Calculated properties

elpasolite cesium sodium yttrium chloride
functional: GGA-PBEsol
incompressibility: 21 GPa

monoclinic AsSe$_2$ (space group C2/m, no. 12)
functional: HISS+SOC
calculated direct gap E$_g$,dir: 1.522 eV

tetragonal PbSr$_3$Te$_4$ (space group P4/mmm, no. 123), point defect V$_{\mathrm{Pb}}^{0}$, 32-atom simulation cell, with respect to the elemental phases
functional: WC
remark: doubtful: it includes the strain energy of another functional's geometry
formation enthalpy: 2.82 eV

rhombohedral Cu$_2$NiRh (space group R$\bar{3}$m, no. 166), point defect V$_{\mathrm{Ni}}^{0}$, 36-atom simulation cell, with respect to the elemental phases
functional: r²SCAN
remark: doubtful
formation enthalpy: 1.54 eV

(100) orthorhombic Pt$_2$RhB surface (space group Pmmn, no. 59), film thickness 5.6 Å
functional: HSE
calculated band-gap energy: 0.00 eV

monoclinic ZnAu$_8$Hf$_2$ (space group C2/m, no. 12), point defect Au$_{\mathrm{Hf}}^{0}$, 33-atom simulation cell, with respect to the elemental phases
functional: r²SCAN
formation enthalpy: 2.08 eV

C54 Al$_2$Ru
functional: ωB97X
calculated largest energy gap near the Fermi level: 4.676 eV
calculated energy gap between occupied and unoccupied states: 4.676 eV
experimental value: band gap = 0.3 eV (polycrystal, 95% dense, Arrhenius fit of resistivity above 500 K)

monoclinic TiSc$_4$O$_4$Se$_4$ (space group C2/m, no. 12)
functional: r²SCAN
min. internuclear distance: 1.928 Å

AgRhSr$_4$, (010)-oriented film, around 14 Å in thickness, indices relative to the ordered structure's axes, outermost Sr exchanged for Ba
functional: HSEsol
E$_{vac}$ − E$_F$: 2.44 eV

(110) tetragonal Al$_2$Au$_7$Mg surface (space group I4/mmm, no. 139), film thickness 8.5 Å
functional: r²SCAN
surface energy per unit area: 0.97 J/m^2

(010) orthorhombic Sn$_2$GaAu$_2$ surface (space group Cmc2$_1$, no. 36), film thickness 13.0 Å
functional: HSE
remark: doubtful: it includes the strain energy of another functional's geometry
surface energy per unit area: 0.59 J/m^2

(101) tetragonal GaAuSe$_2$ surface (space group I$\bar{4}$2m, no. 121), film thickness 15.4 Å
functional: WC
remark: doubtful: it includes the strain energy of another functional's geometry
surface energy per unit area: 0.32 J/m^2

MgAs$_2$, (001)-oriented film, thickness ~8 Å, Bi replacing the outermost As atoms
functional: DFT-LDA
valence band maximum below the vacuum level: 4.47 eV

orthorhombic aluminum selenide (Al$_2$Se$_3$) (space group Imm2, no. 44), (110) facet, film thickness 10.9 Å
functional: HSE
CBM depth below vacuum: 3.85 eV

(11$\bar{2}$0) rhombohedral AlZn$_3$ surface (space group R$\bar{3}$m, no. 166), film thickness 4.2 Å
functional: DFT-LDA
E$_{vac}$ − E$_F$: 4.08 eV

(11$\bar{2}$0) rhombohedral Al$_4$RhIr$_2$Ti surface (space group R$\bar{3}$m, no. 166), film thickness 6.4 Å
functional: r²SCAN
remark: not the ground state
average distance from each atom to its closest neighbor: 2.531 Å
film thickness measured between the outermost atomic centers: 4.720 Å
min. internuclear distance: 2.432 Å

cadmium germanium phosphide chalcopyrite, Ge-site vanadium, 1/8 substitution
functional: HSE
calculated largest energy gap near the Fermi level: 0.960 eV
calculated energy gap between occupied and unoccupied states: 0.960 eV
M$_{tot}$ per cell: 1 μB
largest local magnetic moment (spin contribution): 1.149 μB
experimental value: undoped CdGeP2 (chalcopyrite, I-42d): band gap = 1.72 eV (298 K, direct)

tetragonal Ga$_5$NiSc (space group P4/mmm, no. 123), point defect Ga$_{\mathrm{Ni}}^{0}$, supercell of 28 atoms
functional: r²SCAN
density of states within about 0.4 eV of the Fermi energy: 0.338 states/eV per atom

NiAgCu5 (space group I4mm), neutral Cu vacancy (site 4 of 5), 35-atom cell
functional: r²SCAN+SOC
density of states within about 0.4 eV of the Fermi energy: 0.543 states/eV per atom

orthorhombic Ca$_2$SrAs$_2$P (space group Amm2, no. 38)
functional: r²SCAN
formation energy: -1.27 eV atom⁻¹

(001) tetragonal RuGeSi surface (space group P4/nmm, no. 129), film thickness 10.7 Å
functional: vdW-DF2
remark: doubtful
density of states within about 0.2 eV of the Fermi energy: 0.332 states/eV per atom

cubic Ni$_3$NbSe$_4$ (space group P$\bar{4}$3m, no. 215), point defect Pt$_{\mathrm{Ni}}$, 1/12 substitution
functional: r²SCAN
substitutional energy: 0.37 eV

Ca2RhNiGe2 (space group P-4m2), Fe substituting for Rh, 1 in 4
functional: GGA-PBEsol
substitutional energy: 0.83 eV

(110) tetragonal RuWTaTi surface (space group P4mm, no. 99), film thickness 4.4 Å
functional: r²SCAN
E$_{vac}$ − E$_F$: 4.55 eV